Formula, Symmetry, System, expt., Functional, Result
ordered SrHf0.5Ti0.5O3, "I4/m, no. 87", -, -, GGA-PBE, lattice parameter a 5.671 Å; cell parameter along the c axis 8.132 Å; D_calc 6.318 g/cm3; mean distance to the closest neighbouring atom 2.122 Å; closest atom–atom distance 1.981 Å
Cr3Si, "Fm-3m, no. 225", "Mo-on-Cr substitution (MoCr) (next to 4 Cr and 4 Si), 1 in 24", -, GGA-PBEsol, lattice parameter a 5.666 Å; mean distance between the dopant and its 8 nearest neighbours 2.520 Å; volume change per atom 1.440 %
Na2Te, -, "(110) slab, about 8 Å thick", -, GGA-PBE, lattice parameter a 5.177 Å; cell parameter along the b axis 7.321 Å; mean distance to the closest neighbouring atom 3.101 Å; thickness d from the bottommost to the topmost atom 5.184 Å
wurtzite InN, "P6_3mc, no. 186", "Cd-on-In substitution (CdIn), 1 in 18", -, GGA-PBE, lattice parameter a 3.584 Å; cell parameter along the c axis 5.806 Å; mean distance between the dopant and its 4 nearest neighbours 2.269 Å; volume change per atom 0.335 %
β-Nb2N, "P-31m, no. 162", -, "a = 5.267, c = 4.987 Å", GGA-PBEsol, lattice parameter a 5.260 Å; cell parameter along the c axis 4.948 Å
ordered Hf0.25Ti0.25Zr0.5O2, "I-42m, no. 121", -, -, r²SCAN, lattice parameter a 5.031 Å; cell parameter along the c axis 10.40 Å
LaYAl2O6, "Imm2, no. 44", "Pb-on-Al substitution (PbAl), 1 in 8", -, GGA-PBE, lattice parameter a 5.428 Å; cell parameter along the b axis 7.769 Å; cell parameter along the c axis 5.459 Å; mean distance between the dopant and its 6 nearest neighbours 2.238 Å; volume change per atom 6.521 %
ordered Ba0.5Ca0.5, "Pm-3m, no. 221", -, -, GGA-PBEsol, lattice parameter a 4.627 Å; D_calc 2.974 g/cm3; mean distance to the closest neighbouring atom 4.007 Å; closest atom–atom distance 4.007 Å